GLLB-SC gives cubic perovskite barium zirconium oxide (under uniaxial strain of -2.4% in the [111] direction) a calculated Eg of 6.01 eV. As measured, unstrained BaZrO3 (perovskite, Pm-3m) has a band gap of 5.0 eV (powder, optical spectroscopy).